How well do first-principles methods describe C6H8ClNO2 (P21/c)?

### Volume
| source | value | notes |
|---|---|---|
| r2SCAN+rVV10 | 9.64 Å³/atom | calculated |
| experiment | 10.25 Å³/atom | 291 K, diffraction |